Calculated properties

Within r²SCAN, a P dopant on a N site (P_N) (site 2 of 6) in V2Nb5CN6 [P3m1] (5.56% P doping) is found to have a density of electronic states g(E) within roughly 0.4 eV on either side of the Fermi level of 0.310 states/eV per atom.

Within HSE, a neutral vanadium vacancy (Vac_V) in VAlSrO5 [C2/c] (32 atoms/cell) is found to have a calculated width of the largest electronic gap close to EF of 1.566 eV, a calculated energy of the lowest unoccupied state relative to the highest occupied state of 1.366 eV, a total magnetization of the cell of 1 μ_B and a maximum spin magnetic moment on a single atom of 0.442 μ_B.

Within HSE, neutral Mo on the Te site (Mo_Te) in ordered MoSe1.5Te0.5 [R3m] (24 atoms/cell) is found to have a calculated width of the largest electronic gap close to EF of 0.478 eV, a calculated energy of the lowest unoccupied state relative to the highest occupied state of 0.478 eV, a total magnetization of the cell of 2 μ_B and a maximum spin magnetic moment on a single atom of 2.063 μ_B. As measured, MoSe1.5Te0.5 (alloy, P63/mmc) has an optical gap of 1.42 eV (1 layer, photoluminescence peak).

Within HISS, a Sn dopant on a Cu site (Sn_Cu) in infinite-layer CuCaO2 (12.5% Sn doping) is found to have a density of electronic states g(E) within roughly 0.4 eV on either side of the Fermi level of 0.060 states/eV per atom.

NaInSi2O6 [C2/c] was studied in HSE, where its lattice parameter along the a axis equals 9.958 Å, its cell parameter along the b axis equals 9.166 Å, its c lattice constant equals 5.394 Å, its D_calc equals 4.107 g/cm^3, its mean nearest-neighbour (NN) spacing equals 1.737 Å and its β angle of the conventional unit cell equals 107.7 deg. In experiments on NaInSi2O6 (C2/c), the density is 4.13 g/cm³ (pyroxene, calculated from X-ray cell).

A Ni dopant on a Nb site (Ni_Nb) in NbLiO2 [P63/mmc] (1/8 substitution) was studied in r²SCAN, where its lattice parameter along the a axis equals 2.905 Å, its c lattice constant equals 10.38 Å, its average distance from the dopant site to its 6 nearest neighbors equals 2.188 Å and its relative variation of the volume per atom equals -0.321 %.

A (11-20)-oriented surface of NiLaSb [P63/mmc] (film thickness 8.7 Å) was studied in GGA-PBEsol, where its specific surface energy equals 1.21 J/m^2.

Within DFT-LDA, a two-dimensional structure of Nb2MnS6 [C2/m] (2-layer) (remark: not the ground state) is found to have a density of electronic states g(E) within roughly 0.2 eV on either side of the Fermi level of 0.346 states/eV per atom, an electron spin polarization in an energy window around EF of -52.25 % and a maximum spin magnetic moment on a single atom of 3.018 μ_B.

A Pt dopant on an In site (Pt_In) in In2Ge2O7 [Fd-3m] (1/8 substitution) was studied in AM05, where its total magnetization of the cell equals 1 μ_B and its maximum spin magnetic moment on a single atom equals 0.572 μ_B.

Se substituting for O (next to 2 Al and 2 Mg) in MgAl2O4 [Cmcm] (1 in 40) was studied in vdW-DF-cx (remark: doubtful: it includes the strain energy of another functional's geometry), where its substitution energy E_sub equals 8.04 eV.

Within r²SCAN, the (001) surface of Ta3W2C5 [Immm] (15.5 Å film) is found to have a mean nearest-neighbour (NN) spacing of 2.153 Å, a slab thickness d between the centres of the outermost atoms of 14.18 Å and a shortest interatomic distance of 2.039 Å.

A (10-10)-oriented surface of AlZnPd4Zr2 [P-3m1] (film thickness 3.7 Å) was studied in HSE, where its calculated band gap equals 0.00 eV.

Within PBEsol+DMFT, RuCoCaP2 [F222] is found to have a largest screened d-shell local moment in the paramagnetic phase of 0.142 μ_B, a maximum short-time (τ = 0) d-shell moment of 1.418 μ_B and a m*/m_band of 1.175.

A Sn dopant on a Cr site (Sn_Cr) in VCr3MgS8 [R3m] (1/6 substitution) was studied in TM (remark: doubtful: it includes the strain energy of another functional's geometry), where its substitution energy E_sub equals 0.60 eV.

A neutral Se vacancy (V_Se) in ordered PbS0.5Se0.25Te0.25 [P-1] (vs. pure elements, 32 atoms/cell) was studied in SevenNet-0 (machine-learned potential), where its E_form equals 1.41 eV.

Within MACE-MPA-0 (machine-learned potential), Al3Ga2PtSc3 [P-62m] is found to have a GH of 59.06 GPa, a VRH Young's modulus of 146.6 GPa, an elastic constant C11 of 158.5 GPa, an elastic constant C12 of 45.85 GPa, an elastic constant C13 of 72.47 GPa and an elastic constant C33 of 153.6 GPa.

Within GGA-PBEsol, a (010)-oriented surface of Sn2AgNi3Sb [Cm] (film thickness 8.2 Å) is found to have a calculated band gap of 0.00 eV.

Within rVV10, a two-dimensional structure of LiCN4H2O [P-1] (number of layers: 1) is found to have a VBM depth below vacuum of 5.89 eV.

Within HSE, a (010)-oriented surface of Ba2SbSnP [P21/m] (film thickness 6.9 Å) is found to have a calculated band gap of 1.28 eV.

Within r²SCAN, a neutral C vacancy (V_C) (site 2 of 4) in WSi5C6 [Pmm2] (48 atoms/cell) is found to have a density of electronic states g(E) within roughly 0.4 eV on either side of the Fermi level of 0.213 states/eV per atom.

Within TM, Cu3CaS3 [R-3] is found to have a density of electronic states g(E) within roughly 0.4 eV on either side of the Fermi level of 0.650 states/eV per atom.

Within HSE, the (11-20) surface of Co4PdNi [P3m1] (6.3 Å film) (remark: doubtful: it includes the strain energy of another functional's geometry) is found to have a specific surface energy of 1.56 J/m^2.

Within HISS, a (11-20)-oriented surface of In2Cu2AgNi [P3m1] (film thickness 8.8 Å) is found to have a calculated band gap of 0.00 eV.

Within PBEsol+U, L12 Tl3Tb (remark: not the ground state) is found to have a density of electronic states g(E) within roughly 0.4 eV on either side of the Fermi level of 2.280 states/eV per atom, an electron spin polarization in an energy window around EF of -80.86 % and a maximum spin magnetic moment on a single atom of 6.099 μ_B.